Cu5HgV2O12 in No. 34
functional: r2SCAN
remark: the magnetic order is undecided
maximum local moment m_max: 0.65 μB
magnetization: 0.00 T

NaY2Al7C7 in No. 187
functional: r2SCAN
bulk modulus: 130 GPa

skippenite (Bi2TeSe2) in R-3m
functional: r2SCAN
shear elastic modulus: 14 GPa
elastic modulus: 34 GPa

Hf12O23 in No. 1
functional: r2SCAN
bulk modulus: 183 GPa

TlScO3 in No. 73, compare: mixture
functional: RPBE
volume calculated with the RPBE functional: 14.24 Å^3/atom
RPBE formation energy: -1.866 eV per atom

TaMnFeSi in F-43m, (331) surface, no spin
functional: r2SCAN
remark: may be polar
surface energy σ: 3.3 J/m2

U4CN3 in No. 166, (01-18) surface, slab: large
functional: the study of adsorption in BEEF-vdW (on RPBE's structures)
BEEF-vdW ensemble spread of the H* binding energy: 0.13 eV

Sr4PtBO3N in No. 129, (110) surface
functional: r²SCAN+rVV10
work function φ: 2.1 eV

CuAl2PN4 in Pmn21, (110) surface
functional: r²SCAN+rVV10
IP: 4.7 eV

AgPtO3 in No. 2
functional: r2SCAN
density: 9.21 g cm⁻³
cohesive energy Ec: 3.81 eV per atom
DOS(EF): 0.486 per eV per atom

Ti8Ge16O47Se in P1
functional: HSE06
calculated SOC-corrected band gap: 3.45 eV
energy above the convex hull of competing phases: 43 meV atom⁻¹

BaZnH4 in Pnma
functional: HSE06
calculated bandgap: 4.0 eV

Tl3PO4 in P63
functional: r²SCAN+rVV10
mean atomic volume: 19 Å^3/atom

ScVO3 in No. 148
functional: r2SCAN
heat of formation: -3.2 eV per atom

ordered Na0.5Li0.5Cu2Sn in No. 164
functional: r²SCAN+rVV10
net magnetization: 0.0 μ_B/atom

YB3O6 in P21/c, (001) surface
functional: r²SCAN+rVV10
IP: 6.8 eV

NaSnP in No. 186
functional: HSE06, on the structure from r²SCAN+rVV10
ε∞ (HSE06): 8.97

LuNi in Cmcm, (150) surface, no spin
functional: r2SCAN
surface energy σ: 1.4 J/m2

Mn2FeAl in No. 51, (112) surface
functional: r2SCAN
work function φ: 4.5 eV

YbNi4Si in No. 65
functional: PBEsol
heat of formation: -0.5 eV per atom

indium(III) selenide in No. 14
functional: r²SCAN+rVV10
mean atomic volume: 26 Å^3/atom
lab value: In2Se3 (R-3m): volume = 27.85 Å³/atom (diffraction)

Sr8Al12SnO24 in No. 221
functional: r2SCAN
heat of formation: -3.2 eV per atom

Hf5TiC6 in No. 12
functional: r2SCAN
bulk modulus: 245 GPa

Hf3Ru4Si in P4/mmm
functional: r2SCAN
bulk modulus: 222 GPa